Computed values

Formula & Symmetry & Case & Method & Remark & Result & observed \\
\hline
CdMgZn3O5 & P1 & - & r2SCAN & - & hole mass (harmonic mean over directions) 0.734 m_e; median energy of the optical transitions 7.758 eV; energy of mixing from CdZn4O5 and CdMg4O5 in the I-4 structure -3.288 meV/atom & - \\
Ge3Si11C2 & P1 & boron at the carbon position (B_C) (next to 4 Si), 1 in 4 & LDA & doubtful: it includes the strain energy of another functional's geometry & substitution energy -1.06 eV & - \\
LiMgRh2Zn2 & P1 & - & r2SCAN & - & density of states within about 0.4 eV of the Fermi level 0.359 states/eV per atom; energy of mixing from MgRhZn and LiRhZn in the Amm2 structure 2.078 meV/atom & - \\
Ti2Ni3Cu & P-3m1 & neutral vacancy on the copper sublattice (V_Cu), 36-atom cell & HSE06 & - & density of states within about 0.4 eV of the Fermi level 0.624 states/eV per atom & - \\
Ta2NbRu & Fm-3m & neutral Ru vacancy, 32-atom cell & LDA (VWN) & - & density of states within about 0.4 eV of the Fermi level 0.787 states/eV per atom & - \\
TiMo3S2Te6 & Pm & bismuth at the molybdenum position (Bi_Mo) (next to 2 S and 4 Te), 1 in 6 & r²SCAN+rVV10 & doubtful: it includes the strain energy of another functional's geometry & substitution energy 3.51 eV & - \\
CrCo5 & Cm & - & PBEsol & doubtful & formation energy 0.04 eV/atom & - \\
LaNiCuAl2 & P4/nmm & - & r2SCAN & - & formation energy -0.46 eV/atom & - \\
tetragonal Zn2TiO4 & - & - & r2SCAN & - & formation energy -2.36 eV/atom & formation enthalpy -1649.8 kJ/mol (tetragonal, 298 K) \\
Y6Ag4AlGa & I4/mmm & - & rev-vdW-DF2 & - & density of states within about 0.4 eV of the Fermi level 0.790 states/eV per atom & - \\
AgC4N3 & Ima2 & chlorine at the nitrogen position (Cl_N) (site 2 of 2), 1 in 12 & rVV10 & - & computed widest gap near the Fermi level 1.715 eV; computed gap between filled and empty levels 1.715 eV & - \\
Ga2S2Te & I41md & rhodium at the gallium position (Rh_Ga), 1 in 16 & r2SCAN & - & computed widest gap near the Fermi level 1.038 eV; computed gap between filled and empty levels 1.038 eV & - \\
WNi7 & P-6m2 & manganese at the nickel position (Mn_Ni) (site 3 of 3), 1 in 21 & HSE06 & doubtful: the cell isn't fully relaxed & substitution energy -2.82 eV & - \\
Ag3Cu (100) & P4/nmm & 8.5 Å film & r2SCAN & - & surface energy 1.19 J/m2 & - \\
Ti3FeS6 & P-31c & neutral interstitial iron (Fe_i), 40-atom cell, from the pure elements & r²SCAN+rVV10 & doubtful: it includes the strain energy of another functional's geometry & formation energy 0.29 eV & - \\
orthorhombic Cd2SnO4 (010) & - & 9.9 Å film & LDA & - & computed band gap 0.67 eV & - \\
Zn4S3Se & Pmc21 & gallium at the zinc position (Ga_Zn) (site 2 of 4), 1 in 16 & CAM-B3LYP & - & computed widest gap near the Fermi level 2.301 eV; computed gap between filled and empty levels 0.000 eV & - \\
BaMnP2Se8 & P-3 & - & PBEsol & - & volume 23.5 Å³/atom & - \\
Ni4Al (001) & Imma & 17.8 Å film & PBEsol & - & surface energy 2.45 J/m2 & - \\
Cu5Ge & C2/m & neutral germanium antisite on the copper site (Ge_Cu) (site 2 of 3), 36-atom cell, Cu-rich & HSE06 & doubtful: it includes the strain energy of another functional's geometry & formation energy 0.90 eV & - \\
Ag9In2Ga & P4/mmm & neutral silver antisite on the indium site (Ag_In), 24-atom cell, from the pure elements & PET-OMat-S (machine-learned potential) & - & formation energy 0.02 eV & - \\
MgZn2CdSSeTe2 & P1 & - & HSE06 & - & formation energy -0.83 eV/atom & - \\
A15 Nb3Pt & Pm-3n & - & r2SCAN & - & lattice constant a 5.168 Å & a = 5.156 Å (diffraction) \\
WMoSSe3 & Pm & - & rev-vdW-DF2 & - & computed band gap 0.82 eV & - \\